DFT results

When a (111) slab of cuprite Cu₂O (7.5 Å film) is calculated with DFT-LDA (remark: doubtful: it includes the strain energy of another functional's geometry), the surface energy σ is 1.15 J m⁻². When VO2(B) (C2/m) is calculated with r2SCAN meta-GGA, the density of states N(E) averaged over approximately EF ± 0.4 eV is 0.351 states/eV per atom, the spin polarization ratio near the Fermi energy is 99.98 % and the maximum spin magnetic moment on a single atom is 0.950 Bohr magnetons. When the (100) surface of PtPdSi2 (Pmn21) (7.1 Å film) is calculated with PET-OMat-S (machine-learned potential), the surface energy σ is 1.31 J m⁻². We ran MACE-MPA-0 (machine-learned potential) on antiperovskite Ca3PbO (Pm-3m) and found that its arithmetic mean of the Voigt and Reuss shear moduli is 40.10 GPa, its Young's modulus (Voigt–Reuss–Hill average) is 96.24 GPa, its elastic constant C11 is 94.77 GPa, its elastic constant C12 is 32.86 GPa, its elastic constant C44 is 47.67 GPa and its isotropic Poisson ratio (VRH) is 0.200. We ran DFT (PBE) on a (110) slab of TiMoN (I4₁md) (4.4 Å film) and found that its theoretical band gap is 0.00 eV. We ran DFT-LDA on Si_{Ga} (site 2 of 3) in a sheet of GaTe (16.7% Si) and found that its theoretical E_gap (HOMO-LUMO) is 0.000 eV. We ran vdW-DF-cx on HfTiH2 (Pm) and found that its density of states N(E) averaged over approximately EF ± 0.4 eV is 0.556 states/eV per atom. We ran r2SCAN meta-GGA on KNa5Sb2 (P3m1) and found that its theoretical density is 2.638 g/cc, its mean nearest-neighbour distance is 3.162 Å, its lattice constant a is 5.394 Å, its unit-cell edge length c is 9.933 Å, its average bond length from Na to its 9 closest atoms is 3.419 Å and its average bond length from K to its 9 closest atoms is 3.556 Å. When Al_{Zn} in ZnSb₂O₄ (P4₂/mbc) (1 in 4) is calculated with HSE06 hybrid DFT, the theoretical largest spacing between adjacent energy levels near the Fermi level is 2.855 eV and the theoretical E_gap (HOMO-LUMO) is 0.000 eV. We ran DFT (PBEsol) on a (11-20) slab of HgSnNP (P3m1) (7.9 Å film) and found that its theoretical band gap is 0.71 eV. We ran PBE0@PBE on a (11-20) slab of SrMg₂N₂ (P-3m1) (3.6 Å film) and found that its theoretical band gap is 2.12 eV. We ran SevenNet-0 (machine-learned potential) on LaY (P3m1) and found that its enthalpy of formation is 0.02 eV per atom. In experiments on bulk NiSbS (P213), the band gap is 0 eV (metallic, no gap). We ran DFT-LDA on a (001) slab of ullmannite NiSbS (8.8 Å film) and found that its theoretical band gap is 0.00 eV. When v_{Al} (q = 0) (8-fold site) in Ru₂CoNiAl₄ (R-3m) (32-atom cell, from the pure elements) is calculated with MACE-MPA-0 (machine-learned potential), the E_f is 3.22 eV. We ran r2SCAN meta-GGA on a (010) slab of SnIn (C2/m) (8.4 Å film) and found that its surface energy σ is 0.38 J m⁻². When a film with its surfaces parallel to the (111) planes of NiSi₂ (about 9 Å thick) is calculated with DFT (PBEsol), the work function φ is 4.55 eV. When undoped GaN (2H, P63mc) is measured, the band gap is 3.39 eV (direct). We ran HSE06@PBE on Sb substituting for Ga in wurtzite GaN (P63mc) (under +0.75% of biaxial strain in the (0001) plane, 1 in 18) and found that its theoretical largest spacing between adjacent energy levels near the Fermi level is 1.654 eV and its theoretical E_gap (HOMO-LUMO) is 1.041 eV. When ScNbSe4 (P2/m) is calculated with DFT-LDA, the density of states N(E) averaged over approximately EF ± 0.2 eV is 0.226 states/eV per atom. We ran SCAN on Ru_{Ir} in Lu₂IrAgBi₂ (R3m) (1 in 4) and found that its density of states N(E) averaged over approximately EF ± 0.4 eV is 0.195 states/eV per atom. When the (11-20) surface of HgCd2S2Se (P3m1) (4.3 Å film) is calculated with DFT (PBE), the valence band maximum below the vacuum level is 5.78 eV. When InAlO₃ (R32) is calculated with r2SCAN meta-GGA, the theoretical band gap is 2.96 eV. Experiment gives undoped YNbO4 (monoclinic fergusonite, C2/c) a band gap of 4.55 eV (powder, UV-vis diffuse reflectance). We ran HSE06@PBE on v_{Nb} (q = 0) in YNbO₄ (P2₁) (24-atom cell) and found that its theoretical largest spacing between adjacent energy levels near the Fermi level is 2.172 eV, its theoretical E_gap (HOMO-LUMO) is 1.923 eV, its total spin magnetic moment of the cell is 1 Bohr magnetons and its maximum spin magnetic moment on a single atom is 0.374 Bohr magnetons. When Cuᵢ (q = 0) in CaCu₅ (P6/mmm) (36-atom cell, Cu-rich) is calculated with PET-MAD-S 1.6 (machine-learned potential), the E_f is 1.27 eV. When a (010) slab of Ca₂In (Pnma) (10.6 Å film) is calculated with r2SCAN meta-GGA, the work function φ is 3.12 eV.